## monoclinic SrPSe3 (P21/c), +1.5% isotropic strain within the (001) plane
HSE06@PBE results
theoretical band gap: 3.0 eV

## rhombohedral SbFeO3 (R3m), +4.5% strain applied along the [1-100] axis
LAK results
density of states within about 0.2 eV of the Fermi level: 0.123 states/eV per atom
spin polarisation near the Fermi level: -35.86 %
largest spin moment on one atom: 4.201 μB

## zincblende CdS (F-43m)
PBE+D3(BJ) results
theoretical band gap: 1.1 eV
measured: band gap 2.4 eV (zincblende, 300 K, direct)

## TiSiC2 (P3m1), +1% uniaxial strain along [0001]
DFT (PBEsol) results
remark: doubtful
mean electronic relative permittivity: 14.23

## MnS (P63/mmc), at 20 GPa
DFT (PBEsol) results
net magnetic moment: 0.0 μB/atom

## klockmannite CuSe, pressure: 2.5 GPa
PET-OMAD-S (machine-learned potential) results
volume: 19 Å³/atom
measured: CuSe (P63/mmc) at ambient pressure: volume 19.31 Å³/atom (diffraction)

## TaNbC2 (P-6m2)
r2SCAN meta-GGA results
remark: doubtful: it includes the strain energy of another functional's geometry
formation energy: -0.3 eV/atom

## triclinic Te2Se7 (P1)
PET-OMAD-S (machine-learned potential) results
lowest optical phonon at the zone centre (negative if imaginary): 64.49 cm⁻¹

## orthorhombic TiZr5N6 (Pmmm)
optB88-vdW results
remark: doubtful: it includes the strain energy of another functional's geometry
formation energy: -1.9 eV/atom

## trigonal Sr2BaO3 (P-3m1), P3m1 chemical order, 17% hetero-pairs
DFT (PBE) results
remark: doubtful: it includes the strain energy of another functional's geometry
formation energy: -2.6 eV/atom

## tetragonal ordered Hf0.25Zr0.75O2 (P-4m2), -1.5% isotropic strain within the (001) plane
HSE06@PBE results
theoretical band gap: 6.3 eV

## tetragonal ordered AlP0.6As0.4 (I-4m2)
r2SCAN meta-GGA results
static dielectric constant: 10

## InBN2 (R3m), at 1 GPa
CHGNet 0.3.0 (machine-learned potential) results
volume: 10 Å³/atom

## tetragonal WSi2 (I4/mmm)
MS2 results
formation energy: -0.2 eV/atom
measured: formation enthalpy -91.8 kJ/mol, or -0.317 eV/atom

## tetragonal In4Te (P-421c)
DFT (PBEsol) results
density: 7.139 g/cm³
lattice constant a: 6.664 Å
mean distance from the Te site to its 8 nearest neighbours: 3.189 Å

## rhombohedral Zr2Hf2C3N (R-3m)
DFT (PBEsol) results
formation energy: -1.3 eV/atom

## tetragonal ZrS2 (P42/nmc)
GW (G0W0@PBE) results
theoretical smallest direct gap: 1.617 eV

## trigonal SnTiS4 (P-3m1), +1.6% isotropic strain within the (0001) plane
DFT-LDA results
energy relative to the unstrained cell: 5.192 meV/atom
mean in-plane stress, positive in tension: 2.577 GPa

## tetragonal AgNaO (P4/mmm)
DFT (PBE) results
density: 4.998 g/cm³
mean distance to the nearest neighbour: 2.186 Å
lattice constant a: 3.438 Å
lattice constant c: 4.128 Å
mean distance from the Ag site to its 2 nearest neighbours: 2.064 Å

## Hf2CoCuSn2 (P3m1)
PET-OMat-S (machine-learned potential) results
formation energy: -0.4 eV/atom

## trigonal SnHfS3Se (P3m1)
PET-OMat-S+D3(BJ) (machine-learned potential) results
formation energy: -1.0 eV/atom

## cubic Laves phase Al2Sr
DFT (PBEsol) results
volume: 23 Å³/atom

## orthorhombic CuRh (Pmma), +2.4% [010] uniaxial strain, lateral dimensions fixed
DFT (PBE) results
mean distance to the nearest neighbour: 2.617 Å
shortest distance from Cu to its first shell of neighbours: 2.610 Å
longest distance from Cu to its first shell of neighbours: 2.750 Å

## HfPtS2Se2 (P-3m1)
r2SCAN+rVV10 results
volume: 22 Å³/atom

## LuB3O6 (C2)
DFT (PBE) results
volume: 13 Å³/atom

## hexagonal ZrMoN2 (P-6m2)
DFT-LDA results
density: 8.506 g/cm³
mean distance to the nearest neighbour: 2.165 Å
lattice constant a: 2.961 Å
lattice constant c: 5.532 Å
mean distance from the Mo site to its 6 nearest neighbours: 2.128 Å

## tetragonal PdBaO2 (P4/mmm)
DFT (PBE) results
formation energy: -1.5 eV/atom

## orthorhombic MgPb2SSe2 (Immm)
DFT (PBEsol) results
volume: 25 Å³/atom

## Ba2ZrTiO6 (Fm-3m)
DFT (PBEsol) results
density: 6.217 g/cm³
mean distance to the nearest neighbour: 2.176 Å
lattice constant a: 8.166 Å
shortest distance from Ti to another atom: 1.983 Å

## Ge3Si3N8 (P-6), +0.8% biaxial strain in the (11-20) plane
DFT (PBE) results
theoretical band gap: 2.8 eV

## rocksalt SiC (Fm-3m)
PET-MAD-S 1.6 (machine-learned potential) results
volume: 8 Å³/atom
measured: SiC (R3m): volume 10.35 Å³/atom (diffraction)

## orthorhombic GeNb3C3Sn (Pmm2)
r2SCAN meta-GGA results
density: 6.252 g/cm³
mean distance to the nearest neighbour: 2.151 Å
lattice constant a: 3.484 Å
lattice constant b: 7.221 Å
lattice constant c: 5.342 Å
mean distance from the Nb site to its first shell of neighbours: 2.191 Å